Calculated properties

Compound	Space group	Case	measured	Functional	Remark	Result
MgCoIrSn	F-43m	-	-	MS-B86bl	-	net moment 0.27 μB/atom
MnP-type PdGe	Pnma	-	Debye temperature 299 K (orthorhombic MnP-type, ceramic, calorimetric, low-temperature specific heat fit below 6 K)	PET-OMAD-S (machine-learned potential)	-	shear modulus (Hill average) 45.67 GPa; Young's modulus (Hill average) 123.1 GPa; Poisson's ratio (Hill average) 0.348; longitudinal speed of sound in a polycrystal 4.568 km/s; transverse speed of sound in a polycrystal 2.204 km/s; elastic Debye temperature 293.8 K
Co₄MgIn₃	P4/mmm	-	-	PET-OMat-S (machine-learned potential)	-	lowest optical phonon at the zone centre (negative if imaginary) 73.66 cm⁻¹
Mg₂ZnAl₂	P2/m	-	-	HSE06 hybrid DFT	-	lowest optical phonon at the zone centre (negative if imaginary) 70.66 cm⁻¹
Ag₇Pt₂	I4/mmm	-	-	EAM (force field)	-	shear modulus (Hill average) 38.80 GPa; Young's modulus (Hill average) 105.0 GPa; elastic constant C11 221.3 GPa; elastic constant C12 76.89 GPa; elastic constant C13 99.00 GPa; elastic constant C33 121.2 GPa
beta-Si3N4	P63/m	-2.4% uniaxial strain along [0001], other dimensions held	Si3N4 (β, P63/m): refractive index 2.11 (at 589 nm, greatest principal value, depends strongly on additives or impurities); unstrained Si3N4 (P63/m): electronic permittivity 4	DFT (PBEsol)	-	lowest optical phonon at the zone centre (negative if imaginary) 176.3 cm⁻¹; mean electronic relative permittivity 4.278; long-wavelength refractive index (mean over directions) 2.068; birefringence (extraordinary less ordinary index) 0.004
Fe₄CoRh	F-43m	-	-	TPSS	-	net moment 1.92 μB/atom
MgCd₂ZnS₄	P-42m	-	-	DFT-LDA	-	volume 21.8 Å³/atom
triclinic CuWO₄	P-1	+3% axial strain in the [001] direction	-	r2SCAN meta-GGA	-	density of states within about 0.4 eV of the Fermi level 0.335 states/eV per atom; energy relative to the unstrained cell 2.247 meV/atom; uniaxial stress, positive in tension 2.387 GPa
Pr₂HfN₂S₂	I4/mmm	-	-	DFT (PBEsol)	-	density of states within about 0.2 eV of the Fermi level 2.304 states/eV per atom; spin polarisation near the Fermi level 100 %; largest spin moment on one atom 1.915 μB
TiMoReS6	P3m1	at 4 GPa	-	HISS	-	net moment 0.06 μB/atom
TiSnTaS6	R3	+0.8% biaxial strain in the (0001) plane	-	rVV10	-	volume 22.2 Å³/atom
ordered Sc₀.₂₅Ga₀.₇₅N	P-43m	lattice fixed to that of ScAl₃N₄	-	HSE06 hybrid DFT	-	computed smallest direct gap 4.190 eV
Ta₃Nb₂Rh	P4/mmm	+0.75% equibiaxial strain in (001)	-	DFT (PBEsol)	-	volume 17.0 Å³/atom
ordered AlAs₀.₂₅Sb₀.₇₅	Amm2	-	-	AM05	doubtful: it includes the strain energy of another functional's geometry	energy relative to the I-42m order 11.80 meV/atom
BaLaFeSnO₆	Pc	-	-	HSE06 hybrid DFT	not the ground state	mean distance from the Ba site to its 8 nearest neighbours 2.780 Å
ordered Ba₃Mg₀.₅Hg₀.₅	I4/mmm	-	-	DFT (PBEsol)	-	energy of formation -0.15 eV/atom
NiNb₂Se₆	C2/m	-	-	HISS	-	density of states within about 0.2 eV of the Fermi level 0.146 states/eV per atom
Ni5AgSe	P4/mmm	-	-	r²SCAN+rVV10	-	density of states within about 0.2 eV of the Fermi level 0.974 states/eV per atom
Zr₂FeIn₃	P6₃/mmc	-	-	DFT-LDA	not the ground state; doubtful	largest spin moment on one atom 2.030 μB
MgPb₄S₃Se₂	R3m	-	-	MACE-MPA-0 (machine-learned potential)	without LO-TO splitting	top optical phonon 283 cm-1
Zn₄SiGe₃O₁₂	Cm	+3% equibiaxial strain in (010)	-	DFT (PBEsol)	-	energy relative to the unstrained cell 5.658 meV/atom; mean in-plane stress, positive in tension 2.231 GPa
wurtzite MgTe	-	-1.5% axial strain in the [11-20] direction	-	r2SCAN meta-GGA	-	hole mass (harmonic mean over directions) 0.610 m_e; energy relative to the unstrained cell 0.908 meV/atom; uniaxial stress, positive in tension -0.574 GPa
Mo₂InGaO₈	Imm2	strained +1.5% in shear between [001] and [010]	-	HSE06 hybrid DFT	-	largest spin moment on one atom 1.058 μB
SiTe	C2	-0.5% axial strain in the [100] direction	-	r²SCAN+D3(BJ)	-	energy relative to the unstrained cell 0.052 meV/atom; uniaxial stress, positive in tension -0.110 GPa
beta-berlinite (AlPO₄)	-	+1% equibiaxial strain in (0001)	-	r2SCAN meta-GGA	doubtful	hole mass (harmonic mean over directions) 2.826 m_e
Cu₇Ag	Fm-3m	lattice fixed to that of Pd₇Ag	-	GFN1-xTB (tight binding)	-	bulk modulus 47 GPa
Co₂Pt₇	P-31m	lattice fixed to that of Rh₂Pt₇	-	HSE06 hybrid DFT	-	computed band gap 0.00 eV
Os₂PO₅	I4₁/amd	-	-	WC	-	density of states within about 0.4 eV of the Fermi level 0.120 states/eV per atom
CaGdIrPt	Amm2	-	-	HSE06 hybrid DFT	-	net moment 1.75 μB/atom
C₁₀H₁₀Br₄N₂Pt	C2/m	strained +1.5% in shear between [001] and [010]	-	rVV10	-	energy relative to the unstrained cell 0.013 meV/atom; shear stress 0.031 GPa
HfV₂WO₁₀	P4	10 GPa	-	r2SCAN meta-GGA	-	onset of strong absorption (10 per μm) 3.433 eV; refractive index at 589 nm 2.722; extinction coefficient at 589 nm 0.071; refractive index at 193 nm 1.948